Q: What does r2SCAN give for rambergite (MnS) (at 6 gigapascals) (remark: not the ground state)?
A: The net moment is 1.09 μB/atom.

Q: What does r2SCAN give for CrPt9Ag2 (P4/mmm) (alternating spin-up and spin-down (110) planes)?
A: The net moment is 0.00 μB/atom.

Q: What does TASK give for ZrCrAl6 (P4/mmm)?
A: The net moment is 0.32 μB/atom.

Q: What does PBEsol give for μ-Nb6Co7 (R-3m) (-2% [0001] uniaxial strain)?
A: The net moment is 0.10 μB/atom.

Q: What does r2SCAN give for GeCu2O4 (C2/c) (under biaxial strain of -1.5% in the (110) plane)?
A: The net moment is 0.00 μB/atom.

Q: What does HSE06 give for Ba2VO3H (Immm) (at 12 GPa)?
A: The net moment is 0.00 μB/atom.

Task: estimate the HSE06 result for BaYMn4P4 (P4/mmm) (at 3 gigapascals).
Answer: net moment 1.68 μB/atom

Experimentally, unstrained SrFeO3 (Pm-3m) has a saturation moment per atom of 0.7 μB (in a saturating field, 4 K, pulsed-field magnetization along [111]).
Task: estimate the HSE06 result for cubic perovskite SrFeO3 (under biaxial strain of +2% in the (111) plane).
Answer: net moment 0.80 μB/atom

Task: estimate the HSE06 result for ErCoC (P42/mmc) (+1.6% [100] uniaxial strain, lateral dimensions fixed).
Answer: net moment 1.58 μB/atom

Task: estimate the HSE06 result for Pt3Ni3Cd2 (Pmmm).
Answer: net moment 0.36 μB/atom

Q: What does HSE06 give for CaMnO3 (Cmcm)?
A: The net moment is 0.60 μB/atom.

Q: What does r2SCAN+rVV10 give for C4H12Br4FeAs (F-43m) (at 1 gigapascals)?
A: The net moment is 0.23 μB/atom.